Calculated properties

Task: estimate the HSE06 result for GaAlN2 (Pmc21).
Answer: calculated minimum direct band gap 4.38 eV

Task: estimate the HSE06 result for La₂Ti₄O₁₁ (lanthanum titanium oxide) (P6₃).
Answer: calculated minimum direct band gap 3.96 eV and calculated energy gap including spin-orbit interaction 3.84 eV

Task: estimate the HSE06 result for La2ScGaO6 (P21/c).
Answer: calculated minimum direct band gap 6.15 eV, calculated energy gap including spin-orbit interaction 6.15 eV, density 6.48 g/cc and energy relative to competing phases 30 meV atom⁻¹

Q: What does HSE06 give for CdIn₂GeN₄ (I4̄2m)?
A: The calculated minimum direct band gap is 1.15 eV.

Q: What does HSE06+D3 give for (SF₃)(BF₄) (R3m)?
A: The calculated minimum direct band gap is 7.88 eV, the density is 2.18 g/cc and the energy relative to competing phases is 5 meV atom⁻¹.

Q: What does r2SCAN give for K3NaMgP14 (P1) (no spin)?
A: The calculated minimum direct band gap is 2.60 eV.

Task: estimate the HSE06 result for BeZnGe₂As₄ (I4̄2m).
Answer: calculated minimum direct band gap 0.73 eV

Task: estimate the HSE06 result for monoclinic Cu₂GeS₃.
Answer: calculated minimum direct band gap 1.20 eV
Measurements on it find a band gap of 1.65 eV (powder, 295 K, quantum-efficiency edge).

Q: What does r2SCAN give for scheelite-type SrCrO₄?
A: The calculated minimum direct band gap is 2.79 eV.

Task: estimate the HSE06 result for BaSrMg4N4 (P-3m1).
Answer: calculated minimum direct band gap 2.18 eV

Q: What does HSE06 give for Sr₃Mg₆Sn₂Si₃ (strontium magnesium tin silicide) (P6₃/m)?
A: The calculated minimum direct band gap is 0.57 eV.

Task: estimate the HSE06 result for Pd₂Se₃ (palladium selenide) (Pmmn).
Answer: calculated minimum direct band gap 1.02 eV

Task: estimate the HSE06 result for CaTa₃ON₅ (P3₁).
Answer: calculated minimum direct band gap 3.19 eV and density 9.19 g/cc

Q: What does HSE06 give for NaBO₂ (P6₃/m)?
A: The calculated minimum direct band gap is 5.68 eV.

Q: What does HSE06 give for RuO₂ (ruthenium oxide) (P4₂/mnm)?
A: The calculated minimum direct band gap is 0.64 eV, the density is 7.06 g/cc and the energy relative to competing phases is -243 meV atom⁻¹.
Experiment gives it a density of 7.06 g/cm³.

Task: estimate the HSE06 result for Zn2PdO3 (P-4m2).
Answer: calculated minimum direct band gap 1.81 eV

Q: What does HSE06 give for Ho₆WN₆F₆ (R3̄) (remark: 4f levels left out)?
A: The calculated minimum direct band gap is 2.99 eV.

Task: estimate the HSE06 result for KAl₃SnP₄ (potassium aluminum tin phosphide) (R3m).
Answer: calculated minimum direct band gap 2.14 eV

Q: What does HSE06 give for K₈Pd₆SiSe₁₂F₆ (R3̄m)?
A: The calculated minimum direct band gap is 1.61 eV, the density is 4.29 g/cc and the energy relative to competing phases is 58 meV atom⁻¹.

Task: estimate the HSE06 result for MnIr₂Se₄ (manganese iridium selenide) (Fd3̄m).
Answer: calculated minimum direct band gap 1.66 eV

Q: What does HSE06 give for Mg₂ZnSb₂ (magnesium zinc antimonide) (P3m1)?
A: The calculated minimum direct band gap is 1.27 eV.

Q: What does HSE06 give for CaTaSi₄C₂N₅ (Cmc2₁)?
A: The calculated minimum direct band gap is 2.22 eV.

Q: What does r2SCAN give for GaRh₃O₆ (gallium rhodium oxide) (Pc)?
A: The calculated minimum direct band gap is 1.24 eV.

Task: estimate the r²SCANh result for Ba₄Ni₃O₉ (barium nickel oxide) (P321).
Answer: calculated minimum direct band gap 2.33 eV, calculated energy gap including spin-orbit interaction 2.27 eV, density 6.41 g/cc and energy relative to competing phases -3 meV atom⁻¹